DFT results

We ran rev-vdW-DF2 on TiF2Cl2 (Cmmm) (+1% biaxial strain parallel to (010)) and found that its energy relative to the unstrained cell is 1.757 meV/atom and its mean in-plane stress, positive in tension is 1.526 GPa.

We ran GGA-PBE on SrCaTiSnO6 (I-4) (-1.5% biaxial strain in the (100) plane) and found that its energy relative to the unstrained cell is 5.951 meV/atom and its mean in-plane stress, positive in tension is -4.975 GPa.

When Cu2InScO4 (P-31m) (+3% uniaxial strain along [0001]) is calculated with CHGNet 0.3.0+D3(BJ) (machine-learned potential), the volume is 13 Å³ per atom.

When Sn2NiCoCu4 (Amm2) (-1.2% uniaxial deformation along [001]) is calculated with GGA-PBE, the volume is 14 Å³ per atom.

When Au5Eu2C4 (Fmmm) is calculated with PBE+U, the formation energy is 0.9 eV per atom.

In experiments on unstrained Ta2C (P-3m1), the volume is 13.77 Å³/atom (293 K, diffraction). When α-Ta2C (P-3m1) (-0.5% biaxial strain in the (0001) plane) is calculated with DFT-LDA, the volume is 13 Å³ per atom.

When WTiS4 (Imma) is calculated with GFN1-xTB (tight binding), the volume is 17 Å³ per atom.

When Al2NP (P3m1) is calculated with r²SCAN, the volume is 15 Å³ per atom.

When Ga4TeSe2S (P3m1) is calculated with GW (G0W0 from PBE), the calculated band gap is 1.1 eV.

We ran GGA-PBEsol on L11 CuNi and found that its formation energy is 0.0 eV per atom.

In experiments on InN (P63mc), the bulk modulus is 140 GPa (wurtzite, 300 K, adiabatic, derived from measured elastic constants). When wurtzite indium nitride (P63mc) is calculated with GGA-PBE, the bulk modulus is 120 GPa.

We ran revTPSS on GaIn6PAs6 (R3m) (remark: doubtful: it includes the strain energy of another functional's geometry) and found that its formation energy is -0.2 eV per atom.

In the lab, NiSi2 (Fm-3m) shows a volume of 13.17 Å³/atom (diffraction). When CaF2-type nickel disilicide is calculated with GGA-PBEsol, the volume is 13 Å³ per atom.

When Sn2Bi2Se5 (Cm) is calculated with GGA-PBE, the volume is 31 Å³ per atom.

When SnHfSi2O8 (Cm) is calculated with r²SCAN, the mean electron effective mass is 0.43 electron masses.

Experiment gives unstrained Sb2SeTe2 (R-3m) a volume of 30.32 Å³/atom (302 K, diffraction). When tetradymite-type Sb2SeTe2 (R-3m) (+3% uniaxial deformation along [11-20]) is calculated with PET-MAD-S 1.6+D3(BJ) (machine-learned potential), the volume is 31 Å³ per atom.

When ScPtSn2 (P4/mmm) is calculated with GGA-PBEsol, the formation energy is -0.6 eV per atom.

When Au4Al5Ga3 (P-42m) (P-42m order with 58% unlike pairs) is calculated with SCAN, the density of states within about 0.4 eV of the Fermi level is 0.313 states/eV per atom.

We ran PET-MAD-S 1.6+D3(BJ) (machine-learned potential) on In2Ga2S3Se (P3m1) (+1% biaxial strain in the (0001) plane) and found that its volume is 25 Å³ per atom.

We ran PBE+U on Zn3Eu2Sr2Si5 (P-6m2) and found that its lattice constant a is 4.246 Å and its lattice constant c is 18.16 Å.

When VTa3O8 (P2/m) (-1% biaxial strain parallel to (001)) is calculated with CHGNet 0.3.0 (machine-learned potential), the volume is 12 Å³ per atom.

We ran MACE-MPA-0 (machine-learned potential) on SnFeBa2O6 (P4/mmm) and found that its shear modulus (Hill average) is 68.71 GPa, its Young's modulus (Hill average) is 172.9 GPa, its elastic constant C11 is 212.7 GPa, its elastic constant C12 is 76.02 GPa, its elastic constant C13 is 74.30 GPa and its elastic constant C33 is 198.7 GPa.

We ran GGA-PBE on Pb3Ge2Sn (P3m1) and found that its density of states within about 0.2 eV of the Fermi level is 0.200 states/eV per atom.

In the lab, unstrained GaAs (F-43m) shows a volume of 22.59 Å³/atom (diffraction). We ran bond-order (force field) on cubic gallium arsenide (+2% uniaxial deformation along [111]) and found that its volume is 23 Å³ per atom.

When SnSi3O8 (Immm) is calculated with r²SCAN+D3(BJ)-ATM (remark: without LO-TO splitting), the highest zone-center phonon frequency is 951 cm⁻¹.

When In2CS (P3m1) is calculated with HSE, the calculated band gap is 0.6 eV.

When Fe (α, Im-3m) is measured, the bulk modulus is 168 GPa (300 K). When iron (Fm-3m) is calculated with EAM (force field), the bulk modulus is 117 GPa.

We ran GGA-PBE on Sr3Ru2O7 (I4/mmm) (-1.5% uniaxial strain along [110]) and found that its net magnetic moment is 0.3 μB per atom.

We ran GGA-PBE on GaIn2ScO6 (R3) and found that its mean electron effective mass is 0.28 electron masses.

When Ti2CaSrO6 (I-42m) is calculated with optB88-vdW (remark: doubtful), the mean electron effective mass is 0.85 electron masses.

When a sheet of tin monoxide (-1.6% in-plane biaxial strain) is calculated with GGA-PBEsol, the lowest optical phonon at the zone centre (negative if imaginary) is 91.27 cm⁻¹.

When TiMoSSe3 (P3m1) (at a pressure of 3 GPa) is calculated with DFT-LDA, the density of states within about 0.2 eV of the Fermi level is 0.369 states/eV per atom.